{"formula": "CsB3O5 (caesium triborate)", "sg": "P2_12_12_1", "case": "based on the r2SCAN crystal structure", "xc": "r2SCANh", "computed band gap [eV]": 6.99, "experiment": "optical gap 7.42 eV (absorption edge)"}
{"formula": "Heusler Ru2HfSn", "sg": "Fm-3m", "xc": "revPBE", "computed band gap [eV]": 0.00}
{"formula": "Na2CdGe2S6", "sg": "Cc", "case": "on the r2SCAN structure", "xc": "B3LYP", "computed band gap [eV]": 3.68}
{"formula": "antifluorite K2O", "sg": "Fm-3m", "xc": "hybrid DFT (HSE06)", "computed band gap [eV]": 3.11}
{"formula": "MnP-type iridium monosilicide", "sg": "Pnma", "xc": "HSE06, corrected for spin-orbit coupling", "computed band gap [eV]": 0.00}
{"formula": "Tl2S (dithallium sulfide)", "sg": "R3", "xc": "DFT (LDA)", "computed band gap [eV]": 0.72, "experiment": "band gap 1.12 eV (anti-CdI2-type superstructure, optical absorption)"}
{"formula": "spinel Er2CdS4", "xc": "r2SCANh", "remark": "4f levels left out", "computed band gap [eV]": 2.16, "experiment": "optical gap 1.8 eV (spinel, approximate, optical absorption)"}
{"formula": "SmScO3 (samarium scandium oxide)", "sg": "Pnma", "xc": "r2SCAN0", "remark": "4f levels left out", "computed band gap [eV]": 7.43, "experiment": "SmScO3 (Pnma): optical gap 5.55 eV (from extrapolating the direct absorption edge, at an unstated temperature, by spectroscopic ellipsometry, on a film)"}